Ag₂ZnSiS₃Se [Cm, No. 8]
functional: HLE16
remark: doubtful
hole mass (harmonic mean over directions): 1.210 m_e

Ba₂MgS₂Br₂ [I4/mmm, No. 139], (100) in-plane biaxial strain of -2%
functional: r2SCAN
volume: 29 Å³/atom

Sr₂Cu₂CoO₂S₂ [I4/mmm, No. 139]
functional: vdW-DF
density of states within about 0.2 eV of the Fermi level: 0.432 states/eV per atom
spin polarisation near the Fermi level: -82.81 %
largest spin moment on one atom: 1.930 μB
measured: ordered moment 3.8 μB (for Co, 5 K, powder neutron diffraction)

CdPb₂HgS₃Se [Pm, No. 6]
functional: HSE06
computed smallest direct gap: 2.279 eV